First-principles data

[PBEsol] Hf2ZrW3N6 in P-62m: mean atomic volume = 10.8 Å3/atom
[SevenNet-l3i5 (machine-learned potential)] BaSnHf2O6 in Fm-3m: formation enthalpy = -2.90 eV atom⁻¹
[r2SCAN] Mo4NbN4 in I4/m: N(E) within ~0.2 eV of E_F = 0.302 states/eV per atom
[MACE-MPA-0 (machine-learned potential)] Fe5Pt4Ni in Pmmm: lowest zone-centre optic mode frequency (negative when imaginary) = 44.16 cm⁻¹
[r2SCAN+D3(BJ)] C7H5BrO2 in P21 (remark: doubtful): hole effective mass m_h* harmonically averaged over directions = 2.496 m_e
[rev-vdW-DF2] HfPt2Se3Te3 in Cm, on the lattice of VPt2Se3Te3: average nearest-neighbor distance = 2.602 Å, average Hf-site bond length (6 nearest neighbors) = 2.793 Å
[PBEsol] ZnSe in I4/m: computed band-gap energy = 1.26 eV; vs lab value: ZnSe (phase not stated): band gap 2.83 eV (10 K)
[HSE06] CsK2AsO4 in I-42m, +1% uniaxial strain along [110]: mean atomic volume = 20.6 Å3/atom
[MS-PBEl] HfNiGe in P-62m (remark: doubtful: it includes the strain energy of another functional's geometry): energy relative to the Pnma phase = 53.49 meV per atom
[r2SCAN+D3(BJ)-ATM] CO2-III in Cmce: mean atomic volume = 14.0 Å3/atom; vs lab value: CO2 (Pa-3): volume 14.82 Å³/atom (150 K, diffraction)
[r2SCAN] Cd3Sn2Se2Te3 in C2/m, +0.75% biaxial strain in the (001) plane: mean atomic volume = 28.1 Å3/atom
[OFR2] V3TeSe in Cmcm (remark: doubtful: it includes the strain energy of another functional's geometry): formation enthalpy = -0.40 eV atom⁻¹